Q: What does DFT-r2SCAN give for Zr2Ag in I4/mmm?
A: The lattice parameter along the a axis is 3.258 Å and the c-axis lattice parameter is 12.039 Å.
Measurements on Zr2Ag (I4/mmm) find a = 3.246, c = 12.004 Å (MoSi2 type).

Task: estimate the rev-vdW-DF2 result for orthorhombic Co2Si.
Answer: net magnetic moment μ 0.15 Bohr magnetons per atom

Task: estimate the DFT-HSE06 result for IrSn2 in Fm-3m.
Answer: formation energy from the elements -0.39 eV/atom

Task: estimate the revPBE result for dolomite CaMg(CO3)2.
Answer: shear modulus (isotropic average) 40.4 GPa, Young's modulus of a randomly oriented polycrystal 103 GPa, orientation-averaged Poisson's ratio 0.281, elastic stiffness constant C11 172 GPa, elastic stiffness constant C12 57.5 GPa and elastic stiffness constant C13 45.2 GPa
In experiments on CaMg(CO3)2 (R-3), the shear modulus is 45 GPa (dolomite, isotropic polycrystal average), the Young's modulus is 116.6 GPa (dolomite), the Poisson's ratio is 0.3 (dolomite, isotropic polycrystalline average), the C11 is 205 GPa (dolomite), the C12 is 71 GPa (dolomite, 298 K) and the C13 is 59 GPa (Brillouin scattering).

Task: estimate the revPBE result for kagome Fe3Sn2 in R-3m.
Answer: Fe spin moment 2.21 Bohr magnetons
In experiments on it, the ordered moment is 2.02 μB (rhombohedral, for Fe, 4.2 K).

Q: What does r2SCAN+D3 give for shandite-type Co3Sn2S2?
A: The lattice parameter along the a axis is 5.326 Å and the c-axis lattice parameter is 12.943 Å.
As measured, it has a = 5.367 Å (rhombohedral).

Q: What does PBE0 give for zinc blende ZnS in F-43m?
A: The electronic dielectric constant is 5.11.
When ZnS (F-43m) is measured, the electronic permittivity is 5.07 (zincblende).

Task: estimate the HSE06+D3 result for Na3Li(SO4)2·6H2O in R3c.
Answer: formation energy from the elements -1.48 eV/atom